r2SCAN+D3(BJ) run on 6H-SiC [P63mc], started as P63mc (form 2) (remark: doubtful: it includes the strain energy of another functional's geometry) finished: relative energy E_rel vs. the P63mc (form 1) polymorph = -0.08 meV atom⁻¹
DFT (PBEsol) run on defect chalcopyrite cadmium gallium sulfide, uniaxial strain ε = -3% along [100] finished: lattice parameter c = 10.42 Å, mass density = 4.073 g/cm3, average nearest-neighbor distance = 2.332 Å, distance from cadmium to the closest atom in its first coordination shell = 2.504 Å, d_max from Cd to its first coordination shell = 2.512 Å, ⟨ε_⊥⟩ = 1.044 %; vs observed: unstrained CdGa2S4 (defect chalcopyrite, I-4): density 4.03 g/cm³; unstrained CdGa2S4 (thiogallate, I-4): a = 5.577, c = 10.08 Å
SevenNet-0 (machine-learned potential) run on Sn₃HfO₈ [Cmmm, no. 65] finished: average volume per atom = 13 Å3/atom
PBE+rVV10L run on TiSnPtSe₆ [Cm, no. 8] (remark: doubtful: the gap is so narrow that the bands may be crossed or inverted) finished: calculated band-gap energy = 0.1 eV
DFT (LDA) run on rutile tin(IV) oxide finished: Voigt–Reuss–Hill shear modulus = 91.61 GPa, VRH-averaged elastic modulus E = 239.6 GPa, second-order elastic constant C11 = 246.9 GPa, second-order elastic constant C12 = 180.2 GPa, second-order elastic constant C13 = 154.9 GPa; vs observed: shear modulus 101.8 GPa (single crystal, average of measured elastic constants), Young's modulus 233 GPa, C11 261.7 GPa (cassiterite (rutile structure), 298 K), C12 177.2 GPa (single crystal), C13 156 GPa (single crystal, ultrasonic pulse superposition)
DFT (PBEsol) run on LiInTe2 [P4/mmm] finished: mass density = 5.964 g/cm3, average nearest-neighbor distance = 2.945 Å; vs observed: LiInTe2 (tetragonal, I-42d): density 4.87 g/cm³
DFT (PBE) run on Si3Ge3N8 [R3] finished: mass density = 4.613 g/cm3, average nearest-neighbor distance = 1.774 Å, cell length a = 9.440 Å, lattice parameter c = 5.796 Å, average distance from the Si site to its 4 nearest neighbors = 1.770 Å
revPBE run on NiCdPb₈ [C222, no. 21] finished: electronic DOS in a window of about ±0.2 eV centered on the Fermi energy = 0.593 states/eV per atom
DFT (LDA) run on CuScI₃Br [Cm, no. 8] (remark: doubtful: the gap is so narrow that the bands may be inverted) finished: hole eff. mass (directional harmonic avg.) = 0.667 m₀
WC run on TiV2WN4 [Pmm2], +1.6% biaxial strain in the (001) plane (remark: doubtful) finished: electronic DOS in a window of about ±0.2 eV centered on the Fermi energy = 0.137 states/eV per atom
DFT (LDA) run on Pb₂TiVO₆ [P4/mmm, no. 123] finished: electronic DOS in a window of about ±0.2 eV centered on the Fermi energy = 0.282 states/eV per atom, spin polarization near E_F = 43.85 %, highest spin moment of any atom = 0.609 Bohr magnetons
DFT (PBEsol) run on hexagonal Gd2O3 [P-3m1], -1% uniaxial strain along [11-20] finished: ⟨ε_⊥⟩ = 0.456 %
DFT (LDA) run on C [R-3m], +1% uniaxial strain along [11-20], other dimensions held finished: wavenumber of the lowest-lying optical phonon at the Brillouin zone centre (negative if imaginary) = 19.13 cm^-1
DFT (PBEsol) run on Li₂Mg₂CO [R3m, no. 160], at a pressure of 4.5 GPa finished: cell length a = 3.613 Å, lattice parameter c = 17.06 Å, mass density = 2.337 g/cm3, average nearest-neighbor distance = 2.117 Å, distance from carbon to the closest atom in its first coordination shell = 2.023 Å, d_max from C to its first coordination shell = 2.170 Å
DFT (LDA) run on rutile HfO2 [P42/mnm] finished: relative energy (fluorite-type polymorph taken as zero) = 31.38 meV atom⁻¹
SevenNet-0 (machine-learned potential) run on Sc₂Ge₂Se₅ [P-3m1, no. 164] (remark: doubtful: it includes the strain energy of another functional's geometry) finished: ΔE_f = -1.0 eV/atom
PET-MAD-S 1.6 (machine-learned potential) run on zirconium(III) nitride [P6₃/mmc, no. 194] (remark: without LO-TO splitting) finished: maximum zone-center phonon frequency (no LO-TO splitting) = 629 cm^-1
DFT (r2SCAN) run on HfPtSe₄, atomically thin sheet finished: E_vac − E_VBM = 5.3 eV
r2SCAN+rVV10 run on PtSnReS6 [P3m1] finished: electronic DOS in a window of about ±0.2 eV centered on the Fermi energy = 0.247 states/eV per atom, spin polarization near E_F = -4.12 %, highest spin moment of any atom = 2.147 Bohr magnetons
PET-OMat-S (machine-learned potential) run on W₃MoO₁₂ [P4, no. 75], biaxially strained by -2% in the (100) plane (remark: without LO-TO splitting) finished: maximum zone-center phonon frequency (no LO-TO splitting) = 1025 cm^-1
MACE-MPA-0 (machine-learned potential) run on NbTaAl6 [Cmmm] finished: wavenumber of the lowest-lying optical phonon at the Brillouin zone centre (negative if imaginary) = 128.0 cm^-1
DFT (PBE) run on CdZnTe₂ [P-4m2, no. 115] finished: cell length a = 4.511 Å, lattice parameter c = 6.440 Å, mass density = 5.487 g/cm3, average nearest-neighbor distance = 2.736 Å
DFT (LDA) run on Cu₇AuIn₄ [P2/m, no. 10] (remark: doubtful: it includes the strain energy of another functional's geometry) finished: ΔE_f = 0.0 eV/atom
DFT (PBEsol) run on ZrWN₂ [R-3m, no. 166] finished: mass density = 11.67 g/cm3, average nearest-neighbor distance = 2.194 Å, cell length a = 3.146 Å, lattice parameter c = 15.09 Å, average distance from the W site to its 6 nearest neighbors = 2.178 Å